DFT results

DFT-PBEsol gives Ba$_3$SrNb$_2$O$_9$ (space group P6$_3$/mmc, hexagonal) (+1.5% axial strain along [1$\bar{1}$00] at fixed cross-section) (remark: doubtful) an average electron effective mass of 1.61 m0.
PBE0@PBE gives SnGeN$_2$ (space group Ima2, orthorhombic) (+3% biaxial strain parallel to (010), zero out-of-plane strain) a calculated band-gap energy of 2.24 eV.
DFT (r2SCAN) gives BaSr$_2$Hf$_3$O$_9$ (space group P4/mmm, tetragonal) a calculated band-gap energy of 4.25 eV.
PBE+U predicts that Sr4V2TlO9 (space group Fmm2) has a net magnetization of 0.12 μB per atom.
GW (G₀W₀@PBE) predicts that AlGaSb$_2$ (space group P3m1, trigonal) has a calculated band-gap energy of 0.84 eV.
MACE-MPA-0+D3(BJ) (machine-learned potential) predicts that Hf$_2$PbSiO$_8$ (space group I$\bar{4}$m2, tetragonal) has a mean atomic volume of 12.4 Å^3/atom.
DFT-PBE gives SnSi7 (space group Pm) a mean atomic volume of 22.1 Å^3/atom.
DFT-PBEsol predicts that TaW (space group R-3m) has an electronic density of states near the Fermi level (within about 0.2 eV) of 1.128 states/eV per atom and a mean Fermi velocity ⟨v$_F$⟩ of 4.813 10⁵ m/s.
DFT (r2SCAN) gives Cu2CoSnSe4 (space group Fmm2) (at 4.5 GPa) a net magnetization of 0.00 μB per atom.
r2SCAN+D3(BJ) gives Mo$_4$SSe$_7$ (space group P3m1, trigonal) (+2% equibiaxial strain in (0001)) a length of lattice vector a of 3.350 Å, a cell length c of 25.62 Å, a crystal density of 6.457 g/cm^3, a ⟨d$_{NN}$⟩ of 2.521 Å, a min. Se–1NN distance of 2.536 Å and a d$_{max}$ from Se to its first coordination shell of 2.545 Å.
PET-MAD-S 1.6 (machine-learned potential) gives H$_2$HfTeO$_6$ (space group R$\bar{3}$, rhombohedral) a mean atomic volume of 9.1 Å^3/atom.
DFT-PBE gives AgY2Ge2 (space group P4/mbm) (+2% biaxial strain in the (100) plane) (remark: doubtful: the average over energy may be far from the value at the Fermi level itself, and can even change the other way) an electronic density of states near the Fermi level (within about 0.2 eV) of 0.508 states/eV per atom.
DFT (r2SCAN) predicts that Cs2SiCl2F4 (space group I4/mmm) (+1% biaxial strain in the (110) plane) has a length of lattice vector a of 6.952 Å, a cell length c of 8.470 Å, a crystal density of 3.576 g/cm^3, a ⟨d$_{NN}$⟩ of 2.178 Å, a min. Si–1NN distance of 1.683 Å and a d$_{max}$ from Si to its first coordination shell of 1.686 Å.
DFT-PBEsol gives L10 NiFe (initial symmetry P4/mmm) an enthalpy of formation of -0.05 eV per atom.
GFN1-xTB (tight binding) gives wurtzite InN (space group P6$_3$mc, hexagonal) (-2% equibiaxial strain in (10$\bar{1}$0)) a wavenumber of the lowest-lying optical phonon at the Brillouin zone centre (negative if imaginary) of 66.06 cm-1.
DFT-PBE predicts that a sheet of In$_3$GaSe$_4$ (in-plane uniaxial ε = +1.2%, ⊥ shortest lattice translation) has a length of lattice vector a of 3.989 Å, a b-axis length of 7.027 Å, a ⟨d$_{NN}$⟩ of 2.612 Å, a thickness between the outermost atoms of 5.336 Å, a min. Se–1NN distance of 2.520 Å and a d$_{max}$ from Se to its first coordination shell of 2.712 Å.
PET-OMAD-S (machine-learned potential) gives Ti3Nb (space group Amm2) a ΔE relative to Pm$\bar{3}$m of -49.68 meV atom⁻¹.
GFN1-xTB (tight binding) predicts that B$_5$P$_3$As$_2$ (space group R3m, rhombohedral) has an aggregate shear-wave velocity V$_S$ of 5.778 km/s and an elastic Debye temperature θ$_D$ of 818.5 K.
PET-MAD-S 1.6 (machine-learned potential) gives MoSn$_3$S$_8$ (space group R$\bar{3}$m, rhombohedral) an enthalpy of formation of -0.53 eV per atom.
DFT-PBE predicts that L12 NbRu$_3$ (space group Pm$\bar{3}$m, cubic) (-2.4% equibiaxial strain in (001)) (remark: without LO-TO splitting) has a top zone-centre optical mode of 216 cm-1.
rev-vdW-DF2 gives a sheet of SnGeSe2 a harmonic average of the effective mass of holes over crystal directions of 0.291 m0.
PBE+D3(BJ) gives W$_4$Se$_7$Te (space group Cm, monoclinic) (+1.6% axial strain along [010] at fixed cross-section) a ⟨d$_{NN}$⟩ of 2.551 Å, a min. W–1NN distance of 2.530 Å and a d$_{max}$ from W to its first coordination shell of 2.716 Å.
SevenNet-l3i5 (machine-learned potential) predicts that Ba2NbSnO6 (space group P4/mmm) (at 15 GPa) has a mean atomic volume of 13.4 Å^3/atom.
r2SCAN+rVV10 predicts that Ru$_5$Rh$_3$ (space group Im$\bar{3}$m, cubic) (remark: doubtful) has an electronic density of states near the Fermi level (within about 0.2 eV) of 1.387 states/eV per atom.
DFT-PBEsol predicts that W2ZrC3 (space group P-3m1) has an electronic density of states near the Fermi level (within about 0.2 eV) of 0.445 states/eV per atom.
PBE+D3 gives anti-Ruddlesden–Popper Ca$_4$As$_2$O (under uniaxial strain of +1% in the [001] direction) a calculated E$_g$ (direct) of 1.451 eV.
DFT (r2SCAN) predicts that B2 CoAl (space group Pm$\bar{3}$m, cubic) has a C$_{44}$ of 163.3 GPa, a VRH Poisson's ratio of 0.225, a longitudinal wave velocity of the polycrystalline aggregate of 7.724 km/s, an aggregate shear-wave velocity V$_S$ of 4.599 km/s and an elastic Debye temperature θ$_D$ of 677.1 K. When CoAl (Pm-3m) is measured, the Debye temperature is 630 K (calorimetric, adiabatic low-temperature calorimetry).
DFT-PBE predicts that CuCrS$_2$ (space group R$\bar{3}$m, rhombohedral) has a largest local magnetic moment (spin contribution) of 2.964 Bohr magnetons. When CuCrS2 (R3m) is measured, the ordered moment is 2.37 μB (for Cr, by neutron diffraction).
vdW-DF predicts that PbGe$_2$SnTe$_5$ (space group P3m1, trigonal) has a calculated band-gap energy of 0.00 eV.
DFT-PBEsol predicts that HfCoNiSi$_2$ (space group C2, monoclinic) has a net magnetization of 0.03 μB per atom.
rSCAN predicts that Zr$_2$SnGeO$_8$ (space group Cmm2, orthorhombic) has a mean atomic volume of 11.7 Å^3/atom.
PET-MAD-S 1.6 (machine-learned potential) predicts that BaSrO$_2$ (space group R$\bar{3}$m, rhombohedral) has a wavenumber of the lowest-lying optical phonon at the Brillouin zone centre (negative if imaginary) of 78.40 cm-1.